First-principles data

| compound | space group | theory | volume [Å³ per atom] | experimental value |
|---|---|---|---|---|
| CH7ClCuN2O6 | Pnma | r2SCAN+rVV10 | 9.5 | volume 10.00 Å³/atom (150 K, diffraction) |